Computed values

Crystal & Space group & Functional & Remark & Result & experiment \\
\hline
tetragonal TiMn$_3$C (titanium manganese carbide) & P4/nmm, No. 129 & r2SCAN & - & mean atomic volume 12.5 Å^3/atom & - \\
tetragonal Li$_4$RhH$_4$ (lithium rhodium hydride) & I4/m, No. 87 & r2SCAN & - & magnetic moment 0.00 μB/atom & - \\
cubic Os$_2$Mo$_3$SiC & Fd$\bar{3}$m, No. 227 & PBEsol & - & ΔH$_f$ -0.15 eV atom⁻¹ & - \\
Fe3Si & Pm-3n & r2SCAN & - & ΔH$_f$ -0.22 eV atom⁻¹ & Fe3Si (Fm-3m): formation enthalpy = -103 kJ/mol (at 298 K, by metal solution calorimetry) \\
Ti2ReO6 & P21/c & r2SCAN+U & - & crystallographic density D$_x$ 6.51 g/cm^3 & - \\
rhombohedral Th$_5$CdAs$_4$ (thorium cadmium arsenide) & R$\bar{3}$m, No. 166 & r2SCAN+rVV10 & - & calculated bandgap 0.00 eV & - \\
orthorhombic Cr$_2$InBS$_6$ & Pna2$_1$, No. 33 & r2SCAN+rVV10 & - & mean atomic volume 17.7 Å^3/atom & - \\
hexagonal K-Hg-Sn compound K$_2$HgSn & P6$_3$/mmc, No. 194 & r2SCAN with spin-orbit coupling & - & E$_{inv}$ (r2SCAN, negative for inverted bands) -4.44 eV & - \\
rhombohedral Sc-Ti-Co-Pd compound ScTi$_3$Co$_3$Pd$_9$ & R$\bar{3}$m, No. 166 & r2SCAN & the magnetic order is undecided & magnetic moment 0.19 μB/atom & - \\
monoclinic SiCO$_4$ & P2/c, No. 13 & r2SCAN+rVV10 & - & crystallographic density D$_x$ 2.07 g/cm^3; formation energy ΔE$_{cp}$ relative to the most competing phases 29 meV atom⁻¹; energy of cohesion 6.18 eV atom⁻¹ & - \\
tetragonal KTl$_8$ScTe$_6$ (potassium thallium scandium telluride) & I4/m, No. 87 & r2SCAN+rVV10 & - & crystallographic density D$_x$ 8.00 g/cm^3; energy of cohesion 3.06 eV atom⁻¹ & - \\
monoclinic AgSiTe$_2$ & Pc, No. 7 & r2SCAN+rVV10 & - & magnetic moment 0.00 μB/atom & - \\
monoclinic Cu$_5$Co$_{13}$O$_{24}$ (copper cobalt oxide) & C2, No. 5 & r2SCAN+U & - & mean atomic volume 9.3 Å^3/atom & - \\
tetragonal Y$_3$Hf$_5$Si$_5$ (yttrium hafnium silicide) & P4/mbm, No. 127 & r2SCAN & - & ΔH$_f$ -0.78 eV atom⁻¹ & - \\
hexagonal In$_2$SiS$_5$ & P6$_3$/mmc, No. 194 & r2SCAN+rVV10 & - & magnetic moment 0.00 μB/atom & - \\
VP & I41md & r2SCAN & - & shear modulus of elasticity 120 GPa; tensile modulus 296 GPa & - \\